When Cs₂Mg₂Te₃ (C2/m, monoclinic) is calculated with r²SCAN+rVV10 with independent particles and HSE06's gap, at long wavelengths, the long-wave birefringence by independent particles is 0.014 and the long-wave refractive index by independent particles is 2.15.
When paraelectric strontium bismuth niobate is calculated with r²SCAN, the electronic permittivity by r2SCAN is 5.87.
When TcZnSn4 (I4/mcm) is calculated with r²SCAN, the width of the hyperbolic range of photon energy is 0.00 eV, the chroma C* is 2, the lightness L* is 79.7, the redness a* is -2, the yellowness b* is 1 and the least plasma energy over polarisations is 1.87 eV.
When Ga₂Se₅ (C2/m, monoclinic) is calculated with HSE06, on the structure from r²SCAN+rVV10, the electronic permittivity in HSE06 is 8.79.
When La₃MoO₆ (R-3, rhombohedral) is calculated with Boltzmann equation in the hybrid HSE06 (remark: without scattering by spins), the ratio of the lattice thermal conductivity in HSE06 at 300 K in the best direction to that in the worst is 1.48, the lattice thermal conductivity in HSE06 at 300 K in the worst direction is 4.94 W/(m K) and the mean lattice thermal conductivity at 300 K by the Boltzmann equation in HSE06 is 6.52 W/(m K).
We ran AMSET without the carriers' screening of phonons (r²SCAN's bands fitted to HSE06's, with spin-orbit coupling) on Cu₂SiS₃ (Cmc2₁, orthorhombic) and found that its share of polar phonons in the pure crystal's scattering of electrons at 600 K is 84 %, its ratio of the best axis's peak power factor with electrons at 600 K by AMSET to the worst axis's at that doping is 2.2, its peak power factor with electrons at 600 K by AMSET along the best axis is 27.6 μW/(cm K²), its conductivity with 10¹⁹ electrons per cm³ at 600 K by AMSET is 47 S/cm and its mobility with 10¹⁹ electrons per cm³ at 600 K by AMSET is 30 cm²/(V s).
We ran r²SCAN's bands fitted to HSE06's (with spin-orbit coupling) on Rb₂ZnSnTe₄ (I-42m, tetragonal) and found that its band gap of the bands used, in HSE06 with spin-orbit coupling is 1.19 eV.
We ran r²SCAN+rVV10 on Y₃Ni₄Zn₂ (Amm2, orthorhombic) and found that its bulk modulus is 102 GPa.
We ran r²SCAN+rVV10 on Sr₆GaN₅ (P6₃/mcm, hexagonal) and found that its bulk modulus is 69 GPa.
When MoSi2-type OsAl₂ is calculated with r²SCAN with independent particles and HSE06's gap, at long wavelengths, the long-wave birefringence by independent particles is 0.124 and the long-wave refractive index by independent particles is 3.65.
We ran HSE06 on AgHgSI (P212121) and found that its formation energy is -0.34 eV/atom.
When the (10-12) YRh₂Si surface (P6₃/mmc, hexagonal) is calculated with r²SCAN, the surface energy is 1.83 J/m2.
When AcPt₃ (P6₃/mmc, hexagonal) is calculated with r²SCAN, the net magnetic moment is 0.00 μB/atom.
We ran HSE06 on Mg₂Cd₃TeS₄ (I-4m2, tetragonal) and found that its theoretical band gap is 1.73 eV.
When NaMn₃S₆ (P-3m1, trigonal) is calculated with r²SCAN, the volume is 18.7 Å³/atom.
We ran Eliashberg theory (on r²SCAN's linear response, with PBEsol's spin-orbit correction) on TaMo₂B₂ (P4/mbm, tetragonal) and found that its coherence length without defects in r2SCAN, with any correction for spin-orbit coupling is 38 nm, its product of λ and the phonons' mean square energy in r2SCAN, with any correction for spin-orbit coupling is 702 meV² and its logarithmic mean energy of the phonons that couple in r2SCAN, with any correction for spin-orbit coupling is 23.8 meV.
When Sr(IO₃)₂·H₂O (P2₁/c, monoclinic) is calculated with r²SCAN0, the formation energy is -1.05 eV/atom. In the lab, Sr(IO3)2(H2O)1 (phase not stated) shows a formation enthalpy of -1310.4 kJ/mol (298 K).
We ran Boltzmann equation in the hybrid HSE06 on schafarzikite-type NiSb₂O₄ and found that its share of the lattice thermal conductivity that is tunnelling between modes at 300 K by the Boltzmann equation in HSE06 is 10.16 % and its mean width of the phonons, as a share of their frequency, at 300 K by the Boltzmann equation in HSE06 is 2.17 %.
When In₃AlP₄ (P-43m, cubic) is calculated with HSEsol, the volume is 23.7 Å³/atom.
When Zr₆MoZn₅ (Cmmm, orthorhombic) is calculated with r²SCAN, the net magnetic moment is 0.00 μB/atom.
We ran r²SCAN on the (105) Sc₂ZrN₃ surface (Immm, orthorhombic) and found that its surface energy is 1.82 J/m2.
When La₃Bi₂Se (Immm, orthorhombic) is calculated with r²SCAN, the root-mean-square Fermi velocity is 5.80 10⁵ m/s, the plasma frequency along a is 2.88 eV, the plasma frequency along b is 3.30 eV and the plasma frequency along c is 3.08 eV.
We ran r²SCAN+rVV10 on KC₃O₅N₄H (P-1, triclinic) and found that its formation energy is -0.32 eV/atom.
When the (01-18) surface of Mn2Pd4AlSn (R-3m) is calculated with r²SCAN, the work function is 4.49 eV.
We ran r²SCAN on the (311) Ti₂MoIr surface (Fm-3m, cubic) and found that its surface energy is 2.70 J/m2.
When Cd5Ga2Se8 (I-4m2) is calculated with AMSET without the carriers' screening of phonons (r²SCAN's bands fitted to HSE06's, with spin-orbit coupling), the mobility of electrons at 600 K by AMSET is 104 cm²/(V s), the peak power factor with electrons at 600 K by AMSET is 3.6 μW/(cm K²), the Seebeck coefficient with 10¹⁹ electrons per cm³ at 600 K by AMSET is -161 μV/K, the peak figure of merit with electrons at 600 K for an assumed lattice is 0.18, the mobility of electrons at 600 K by AMSET along the second-best axis is 109 cm²/(V s) and the rate at which polar phonons scatter electrons in the pure crystal at 600 K is 103.8 per ps.
We ran r²SCAN on Zn₃MnS₄ (I-42m, tetragonal) and found that its density is 3.91 g/cm³, its energy above competing phases is 16 meV/atom and its cohesive energy is 3.43 eV/atom.
When Sn₅Te₆ (R-3m, rhombohedral) is calculated with optB86b-vdW, the volume is 32.0 Å³/atom.
When MgZnO₂ (Pna2₁, orthorhombic) (temperature: 300) is calculated with Boltzmann equation in r²SCAN, the mean lattice thermal conductivity in r2SCAN at 300 K is 25.6 W/(m K), the lattice thermal conductivity in its worst direction at 300 K by the Boltzmann equation in r2SCAN is 24.29 W/(m K), the ratio of the best direction's lattice thermal conductivity to the worst's at 300 K by the Boltzmann equation in r2SCAN is 1.15, the mean width of the phonons, as a share of their frequency, at 300 K by the Boltzmann equation in r2SCAN is 0.86 % and the share of the lattice thermal conductivity that is tunnelling between modes at 300 K by the Boltzmann equation in r2SCAN is 1.01 %.
We ran r²SCAN on BaMg₂Ge₂ (I4/mmm, tetragonal) and found that its volume is 24.7 Å³/atom. Experimentally, BaMg2Ge2 (I4/mmm) has a volume of 24.71 Å³/atom (diffraction).
We ran HSE06 with spin-orbit coupling where it matters, at 300 K on CdIn₄As₄Se (R3m, rhombohedral) and found that its density-of-states mass of the holes in HSE06 is 0.41 mₑ.
When AlGeTe (R-3m, rhombohedral) is calculated with HSE06 with spin-orbit coupling where it matters, over all directions, the mean electron effective mass is 0.11 m_e.